Calculated properties

Q: What does HSE06 give for a strontium-on-barium substitution (Sr_Ba) in Ba2 H3 N1 O6 (P-62m) (on 1 of 4 sublattice sites)?
A: The calculated largest gap near EF is 4.332 eV and the calculated HOMO-LUMO energy gap ΔEHL is 4.332 eV.

Q: What does r2SCAN give for the (0 0 1) facet of rock salt europium monoxide (slab thickness = 9.9 Å) (remark: doubtful: it includes the strain energy of another functional's geometry)?
A: The E_surf is 0.62 J/m2.

Q: What does PBE give for the (11-20) facet of Br1 Hg2 P1 (R3m) (slab thickness = 6.5 Å)?
A: The E_vac − E_VBM is 5.76 eV.

Q: What does PBEsol give for a neutral Ge vacancy in a sheet of GeBi2Te4 (under +1% of biaxial strain in its plane, 28-atom cell, from the pure elements)?
A: The formation energy E_f is 1.56 eV.

Q: What does PBE+D3(BJ) give for the (1 1 0) facet of chalcopyrite zinc germanium phosphide (slab thickness = 7.8 Å)?
A: The E_vac − E_VBM is 5.32 eV.

Task: estimate the PBEsol result for the (1 1 0) facet of zinc blende gallium bismuthide (F-43m) (slab thickness = 11.2 Å).
Answer: E_surf 0.42 J/m2

Task: estimate the LAK result for Al4AsP3 (P-43m).
Answer: Vickers hardness HV from an empirical formula 8.167 GPa, longitudinal wave velocity of the polycrystalline aggregate 7.693 km/s, aggregate shear-wave velocity VS 4.499 km/s and Debye temperature ΘD from the average sound velocity 534.8 K

Task: estimate the PBEsol result for the (11-20) surface of WC-type MoN (P-6m2) (7.1 Å film).
Answer: E_surf 2.30 J/m2

Q: What does PBEsol give for a thin (111)-oriented layer of Cd3 Pd1 (thickness t ≈ 7 Å)?
A: The DOS within ~0.2 eV of EF is 0.444 states/eV per atom.

Q: What does r2SCAN give for the (0 1 0) facet of C1 Li1 (Immm) (slab thickness = 9.6 Å)?
A: The electron affinity (EA) is 3.14 eV.

Task: estimate the PBE result for Al2 C1 N1 Zr4 (P-3m1).
Answer: DOS within ~0.4 eV of EF 0.376 states/eV per atom

Task: estimate the r2SCAN result for a strontium-on-potassium substitution (Sr_K) in γ-potassium nitrate (on 1 of 7 sublattice sites).
Answer: total spin magnetic moment of the cell 0.999 μB and maximum spin magnetic moment on a single atom 0.120 μB

Task: estimate the PBEsol result for Cr substituting for Mn in MnSb (P63/mmc) (1 in 16).
Answer: lattice parameter a 3.987 Å, unit cell dimension c 5.457 Å, average distance from the impurity site to the 8 nearest atoms 2.695 Å and relative variation of the volume per atom -0.263 %

Q: What does PBEsol give for the (11-20) facet of Al1 As1 In1 Sb1 (P3m1) (slab thickness = 6.4 Å)?
A: The electron affinity (EA) is 4.60 eV.

Q: What does optB86b-vdW give for a neutral iodine interstitial (I_i) in rock salt sodium iodide (32-atom cell, Na-rich growth conditions) (remark: doubtful: it includes the strain energy of another functional's geometry)?
A: The formation energy E_f is 4.90 eV.

Task: estimate the PBE result for the (11-20) facet of R8 germanium (R-3) (12.5 Å film with H-terminated surfaces).
Answer: E_vac − E_VBM 4.37 eV

Q: What does LAK give for the (11-20) surface of O3-type NaCrS2 (R-3m) (7.1 Å film)?
A: The electron affinity (EA) is 4.03 eV.

Task: estimate the r2SCAN result for Be5 Sc1 (P6/mmm).
Answer: DOS within ~0.4 eV of EF 0.244 states/eV per atom

Q: What does PBE+D3 give for Cd1 P1 Sb1 Sn1 (R3m) (remark: doubtful: it includes the strain energy of another functional's geometry)?
A: The ΔHf is -0.07 eV/atom.

Q: What does PET-OMAD-S+D3(BJ) (machine-learned potential) give for I6 Pb1 Sn1 (R3)?
A: The bulk elastic modulus is 17 GPa.

Q: What does SCAN give for Al3 O6 Sc1 (Cm)?
A: The V/N is 9.6 Å3/atom.

As measured, bulk InS (orthorhombic, Pnnm) has a smallest direct gap of 2.58 eV (single crystal, 10 K, optical absorption).
Task: estimate the PBEsol result for the (0 0 1) facet of orthorhombic indium monosulfide (slab thickness = 3.9 Å).
Answer: calculated direct band gap 1.511 eV

Q: What does GLLB-SC give for a two-dimensional (2D) nanosheet of boron nitride (P-6m2) (1 monolayer)?
A: The reciprocal of the direction-averaged inverse hole effective mass is 0.776 mₑ.

In the lab, Pt3 V1 (phase not stated) shows an ordered moment of 1 μB (for V, 1.7 K, atomically ordered).
Task: estimate the PBE result for Pt3 V1 (Pm-3m).
Answer: DOS within ~0.2 eV of EF 1.064 states/eV per atom, electron spin polarization in an energy window around EF 72.27 % and maximum spin magnetic moment on a single atom 1.366 μB